compound	symmetry	theory	remark	result	expt.
Eu3Mg	Immm, no. 71	DFT (r2SCAN)	-	largest site-resolved magnetic moment 7.23 μB; saturation magnetic polarisation J_s 1.85 T; modulus of the electron spin polarization P(E_F) 26 %; energy of the lowest non-ferromagnetic order relative to the ferromagnetic state 26 meV per magnetic atom	-
LiMgMn2S4	I-4, no. 82	DFT (r2SCAN)	the magnetic order is undecided	largest site-resolved magnetic moment 3.98 μB; saturation magnetic polarisation J_s 0.62 T; modulus of the electron spin polarization P(E_F) 100 %; energy of the lowest non-ferromagnetic order relative to the ferromagnetic state 0.7 meV per magnetic atom	-
monoclinic wolframite-type CuWO4	-	DFT (r2SCAN)	-	largest site-resolved magnetic moment 0.68 μB; saturation magnetic polarisation J_s 0.00 T; energy of the lowest non-ferromagnetic order relative to the ferromagnetic state -15 meV per magnetic atom	CuWO4 (triclinic cuproscheelite, P-1): ordered moment = 0.67 μB (for Cu)
K4CrAgAs3	P21/m, no. 11	DFT (r2SCAN)	-	largest site-resolved magnetic moment 3.32 μB; saturation magnetic polarisation J_s 0.00 T; energy of the lowest non-ferromagnetic order relative to the ferromagnetic state -140.4 meV per magnetic atom	-
NaV7O8	Fm-3m, no. 225	DFT (r2SCAN)	-	largest site-resolved magnetic moment 2.09 μB; saturation magnetic polarisation J_s 0.00 T; modulus of the electron spin polarization P(E_F) 0.0 %; energy of the lowest non-ferromagnetic order relative to the ferromagnetic state -321 meV per magnetic atom	-
ZnMn2MoO6	R3, no. 146	r2SCAN+U	-	largest site-resolved magnetic moment 4.12 μB; saturation magnetic polarisation J_s 0.00 T; energy of the lowest non-ferromagnetic order relative to the ferromagnetic state -12.3 meV per magnetic atom	-
CsFeF4	P4/mmm, no. 123	r2SCANh	-	largest site-resolved magnetic moment 4.02 μB; saturation magnetic polarisation J_s 0.00 T; energy of the lowest non-ferromagnetic order relative to the ferromagnetic state -112 meV per magnetic atom	-
Na3Bi3V2O10	Amm2, no. 38	r2SCAN+U	the magnetic order is undecided	largest site-resolved magnetic moment 0.73 μB; saturation magnetic polarisation J_s 0.08 T; energy of the lowest non-ferromagnetic order relative to the ferromagnetic state 0.0 meV per magnetic atom	-
Ca4IrO6	R-3c, no. 167	DFT (r2SCAN)	the magnetic order is undecided	largest site-resolved magnetic moment 0.46 μB; saturation magnetic polarisation J_s 0.08 T; modulus of the electron spin polarization P(E_F) 100 %; energy of the lowest non-ferromagnetic order relative to the ferromagnetic state 4 meV per magnetic atom	ordered moment = 0.42 μB (for Ir, taking the moments' arrangement from a calculation, at 4 K, by neutron diffraction, on a powder)
Mn3O4	Cmcm	r2SCAN+U	-	largest site-resolved magnetic moment 4.22 μB; saturation magnetic polarisation J_s 0.00 T; modulus of the electron spin polarization P(E_F) 0.0 %; energy of the lowest non-ferromagnetic order relative to the ferromagnetic state -13 meV per magnetic atom	Mn3O4 (body-centred tetragonal, I41/amd): saturation magnetisation = 0.274 T (0 K); Mn3O4 (hausmannite, I41/amd): ordered moment = 3.64 μB (for Mn, 4.7 K, octahedral B site)
GdLuAsS	R3m, no. 160	DFT (r2SCAN)	-	largest site-resolved magnetic moment 7.03 μB; saturation magnetic polarisation J_s 0.00 T; modulus of the electron spin polarization P(E_F) 0.0 %; energy of the lowest non-ferromagnetic order relative to the ferromagnetic state -9 meV per magnetic atom	-
Sr2FeO4	Cmce	r2SCAN+U	the magnetic order is undecided	largest site-resolved magnetic moment 3.39 μB; saturation magnetic polarisation J_s 0.50 T; energy of the lowest non-ferromagnetic order relative to the ferromagnetic state 0.8 meV per magnetic atom	Sr2FeO4 (I4/mmm): ordered moment = 3.5 μB (for Fe, the largest in a cycloid that falls to 1.9 μB, at 1.8 K, by neutron diffraction, on a powder)
Ca2YMoO6	P21/c, no. 14	r2SCAN+U	the magnetic order is undecided	largest site-resolved magnetic moment 0.54 μB; saturation magnetic polarisation J_s 0.09 T; energy of the lowest non-ferromagnetic order relative to the ferromagnetic state 0.0 meV per magnetic atom	-
MnCrTcO6	P42nm	r2SCAN+U	-	largest site-resolved magnetic moment 2.64 μB; saturation magnetic polarisation J_s 0.00 T; energy of the lowest non-ferromagnetic order relative to the ferromagnetic state -44 meV per magnetic atom	-
NaMnGe2O6	C2/c, no. 15	DFT-PBEsol	-	largest site-resolved magnetic moment 3.10 μB; saturation magnetic polarisation J_s 0.00 T; energy of the lowest non-ferromagnetic order relative to the ferromagnetic state -2 meV per magnetic atom	ordered moment = 1.92 μB (for Mn, 3 K, neutron powder diffraction)
Ba4Fe4O9	P2/m, no. 10	r2SCAN+U	-	largest site-resolved magnetic moment 3.82 μB; saturation magnetic polarisation J_s 0.00 T; energy of the lowest non-ferromagnetic order relative to the ferromagnetic state -175 meV per magnetic atom	-
MnHPO4·H2O	Ama2	r2SCAN+U+rVV10	-	largest site-resolved magnetic moment 4.22 μB; saturation magnetic polarisation J_s 0.00 T; energy of the lowest non-ferromagnetic order relative to the ferromagnetic state -10 meV per magnetic atom	-
CoI2	R-3m, no. 166	r2SCAN+rVV10	-	largest site-resolved magnetic moment 2.50 μB; saturation magnetic polarisation J_s 0.00 T	-
RbV3O6	P21/m, no. 11	r2SCAN+U	the magnetic order is undecided	largest site-resolved magnetic moment 1.38 μB; saturation magnetic polarisation J_s 0.31 T; energy of the lowest non-ferromagnetic order relative to the ferromagnetic state 0.0 meV per magnetic atom	-
Ag6V2F9	C2/c, no. 15	r2SCAN+U	the magnetic order is undecided	largest site-resolved magnetic moment 1.48 μB; saturation magnetic polarisation J_s 0.19 T; modulus of the electron spin polarization P(E_F) 72 %; energy of the lowest non-ferromagnetic order relative to the ferromagnetic state 0.0 meV per magnetic atom	-
Sr2MnSF4	P63/mmc	r2SCAN+U	-	largest site-resolved magnetic moment 4.24 μB; saturation magnetic polarisation J_s 0.00 T; energy of the lowest non-ferromagnetic order relative to the ferromagnetic state -61 meV per magnetic atom	-
Cs2Cr3SbTe2	Amm2	DFT (r2SCAN)	-	largest site-resolved magnetic moment 3.59 μB; saturation magnetic polarisation J_s 0.00 T; energy of the lowest non-ferromagnetic order relative to the ferromagnetic state -230 meV per magnetic atom	-
Fe3Ir4Al	Im-3m, no. 229	DFT (r2SCAN)	-	largest site-resolved magnetic moment 3.35 μB; saturation magnetic polarisation J_s 0.00 T; modulus of the electron spin polarization P(E_F) 0.0 %; energy of the lowest non-ferromagnetic order relative to the ferromagnetic state -145 meV per magnetic atom	-
VPSe3	C2/m, no. 12	r2SCAN+rVV10	-	largest site-resolved magnetic moment 2.33 μB; saturation magnetic polarisation J_s 0.00 T; energy of the lowest non-ferromagnetic order relative to the ferromagnetic state -203.6 meV per magnetic atom	-